Computed values

Pb3Ga3Ge2SbO14 (P321, #150) | r²SCAN | volume per atom: 13.8 A^3/atom
NbVB2 (Pmc21, #26) | HISS | mean density of states in a window of roughly ±0.2 eV centred on EF: 0.141 states/eV per atom
Nb3Cr (P4/mmm) | PBEsol | mean density of states in a window of roughly ±0.2 eV centred on EF: 1.109 states/eV per atom | mean Fermi speed: 4.636 10⁵ m/s | GH: 35.01 GPa | E_VRH: 99.14 GPa | single-crystal elastic constant C11: 294.0 GPa | single-crystal elastic constant C12: 161.8 GPa
Pb2Ge7Si3 (P3m1, #156) | HSE06 | formation energy per atom: 0.20 eV/atom
lithia (P42/mnm, #136), started as Pnnm | LDA (remark: doubtful: it includes the strain energy of another functional's geometry) | total-energy difference E − E_Fm-3m: 78.53 meV/atom
tin ditelluride (P-3m1, #164) | r²SCAN+rVV10 | minimum optical phonon frequency ω_min at the Γ point (imaginary modes negative): 99.98 cm⁻¹
tungsten(VI) dichloride dioxide (Pmc21, #26) | r²SCAN+rVV10 | cell parameter a: 7.976 Å | cell length b: 3.865 Å | c lattice constant: 7.625 Å | density: 4.051 g cm⁻³ | mean nearest-neighbour distance: 1.973 Å; vs measured: WO2Cl2 (Immm): density = 4.586 g/cm³
SnSi5 (Imm2, #44) | AK13 (remark: doubtful) | electron effective mass m*: 0.33 m_e
NbGa3 (I4/mmm, #139), -0.8% uniaxial strain along [001] | HSEsol | mean density of states in a window of roughly ±0.2 eV centred on EF: 0.095 states/eV per atom | strain-induced change in total energy: 0.884 meV/atom | uniaxial stress σ (positive in tension): -2.334 GPa
K2NaNbO4 (I-4, #82) | PBEsol | formation energy per atom: -2.24 eV/atom
beta-mercuric sulfide (F-43m, #216) | Stillinger-Weber (force field) | volume per atom: 25.1 A^3/atom; vs measured: volume = 25.05 Å³/atom (diffraction)
Ir7Ga (Fm-3m) | PBEsol | mean density of states in a window of roughly ±0.2 eV centred on EF: 0.916 states/eV per atom | GH: 185.9 GPa | E_VRH: 473.8 GPa | single-crystal elastic constant C11: 534.9 GPa | single-crystal elastic constant C12: 256.8 GPa | single-crystal elastic constant C44: 225.8 GPa
Ti3Mo3SnGe (R3) | PBEsol | mean density of states in a window of roughly ±0.2 eV centred on EF: 1.078 states/eV per atom | GH: 73.29 GPa | E_VRH: 194.0 GPa | single-crystal elastic constant C11: 280.9 GPa | single-crystal elastic constant C12: 137.9 GPa | single-crystal elastic constant C13: 131.6 GPa
Ba2SrCaS4 (P2/m, #10), +0.75% uniaxial strain along [100] | PBEsol | volume per atom: 28.1 A^3/atom
CdZn3Se2Te2 (R3m, #160) | PBEsol | bulk modulus B: 52 GPa
Zn4CuGaAs (P4/mmm) | SevenNet-0 (machine-learned potential) | single-crystal elastic constant C11: 80.57 GPa | single-crystal elastic constant C12: 50.38 GPa | single-crystal elastic constant C13: 53.52 GPa | single-crystal elastic constant C33: 89.18 GPa | single-crystal elastic constant C44: -7.73 GPa